LDA gives ordered Cd₀.₄Zn₀.₆Te [I4̄m2] (with the lattice vectors of Mg₂Zn₃Te₅) a calculated direct gap Eg,dir of 1.084 eV. Experimentally, Cd0.4Zn0.6Te (alloy, zinc blende, F-43m) has an optical gap of 1.7 eV (film, direct; thermally evaporated, annealed at 400 C in Ar, UV-VIS-NIR spectroscopy). rev-vdW-DF2 predicts that Li3AsSe3S [Cm] has a calculated direct gap Eg,dir of 1.212 eV. LDA predicts that shirokshinite (K₀.₅Na₀.₅MgSi₂O₅F) has a calculated direct gap Eg,dir of 5.227 eV. LDA gives ordered Cd₂Sn₀.₅Ge₀.₅O₄ [C2/m] (+0.5% (010) biaxial strain) (remark: doubtful: the gap is so narrow that the bands may be crossed or inverted) a calculated direct gap Eg,dir of 0.195 eV. HSE06 gives ScHfNO₂ [I2₁2₁2₁] a calculated direct gap Eg,dir of 4.040 eV. HSE06 predicts that Sc3CuO6 [P-1] (-1.5% biaxial strain in the (010) plane) has a calculated direct gap Eg,dir of 2.427 eV. r2SCANh predicts that LaCuSnS₃ [P2₁/m] (+1% (001) biaxial strain) has a calculated direct gap Eg,dir of 2.356 eV. optPBE-vdW predicts that HgPbZn₃S₃Te₂ [Cm] has a calculated direct gap Eg,dir of 0.947 eV. RS-DDH predicts that calcium orthostannate [Pbam] has a calculated direct gap Eg,dir of 5.485 eV. Experimentally, Ca2SnO4 (Pbam) has a band gap of 5.05 eV. HSE06 gives KAlSeTe [I212121] (+2.4% uniaxial strain along [010]) a calculated direct gap Eg,dir of 3.306 eV, an E_strain of 2.193 meV atom⁻¹ and an applied uniaxial stress (σ > 0 for tension) of 0.897 GPa. DD-RSH-CAM predicts that CaAlNO [Pmc2₁] has a calculated direct gap Eg,dir of 4.563 eV. LDA predicts that Cd₅OSe₄ [I4̄m2] (remark: doubtful: the gap is so narrow that the bands may be crossed or inverted) has a calculated direct gap Eg,dir of 0.104 eV. HSEsol predicts that ordered AlP₀.₂₅As₀.₇₅ [Amm2] has a calculated direct gap Eg,dir of 2.004 eV. HSE06 predicts that NaAgF₂ [R3̄m] has a calculated direct gap Eg,dir of 5.059 eV. HSE06 gives Cs2AgRhCl6 [P-3m1] (-2% biaxial strain in the (10-10) plane) a calculated direct gap Eg,dir of 2.495 eV. DSH predicts that sulfur trioxide [Pnna] has a calculated direct gap Eg,dir of 5.847 eV. DD-RSH-CAM predicts that CsKSe [F4̄3m] has a calculated direct gap Eg,dir of 4.149 eV. HSE06 predicts that ordered In₀.₂₅Ga₀.₇₅P₀.₇₅As₀.₂₅ [P3m1] has a calculated direct gap Eg,dir of 1.509 eV. HSE06 predicts that YInN₂ [I4̄2d] (with the lattice vectors of YGaN₂) has a calculated direct gap Eg,dir of 3.374 eV. r²SCAN predicts that vacancy-ordered double perovskite rubidium hexachlorotitanate [Fm3̄m] has a calculated direct gap Eg,dir of 2.502 eV. PBEsol predicts that Cu2ZnHfSe4 [I-42m] has a calculated direct gap Eg,dir of 0.945 eV. HSE06 gives ScGa5N6 [P-4m2] a calculated direct gap Eg,dir of 3.155 eV. PBEsol gives ordered Mg₀.₆Hg₀.₄Te [R3m] a calculated direct gap Eg,dir of 0.416 eV. rSCAN gives potassium hexafluorotantalate [P4₂/mcm] (with the lattice vectors of AgTaF₆) a calculated direct gap Eg,dir of 7.106 eV. OFR2 predicts that C₅P₄ [R3c] (at a pressure of 1 GPa) has a calculated direct gap Eg,dir of 2.411 eV. AM05 predicts that BaCu₂HfS₄ [I222] (uniaxial [100] strain of +1.2%) has a calculated direct gap Eg,dir of 1.472 eV. r2SCAN+D3(BJ) gives ordered Mg₀.₇₅Hg₀.₂₅Te [P4̄3m] (+3% uniaxial deformation along [001], cell otherwise fixed) a calculated direct gap Eg,dir of 1.484 eV. PBEsol predicts that In₂Al₅Sb₄As₃ [R3m] (at a pressure of 3 GPa) has a calculated direct gap Eg,dir of 0.482 eV. r²SCAN predicts that ordered Sn₀.₂₅Si₀.₇₅ [Imm2] (uniaxial [001] strain of +0.8%) has a calculated direct gap Eg,dir of 0.436 eV. HSE06 gives Ba₂LiO₂Br [R3̄m] a calculated direct gap Eg,dir of 4.804 eV. optB88-vdW gives YLu₂F₃Br₆ [C2/m] (uniaxial [001] strain of +0.5%) a calculated direct gap Eg,dir of 3.518 eV. HSE06+D3 gives indium monosulfide [R3̄m] a calculated direct gap Eg,dir of 1.757 eV. Experiment gives InS (Pnnm) a smallest direct gap of 2.45 eV (single crystal, 290 K, electroreflectance).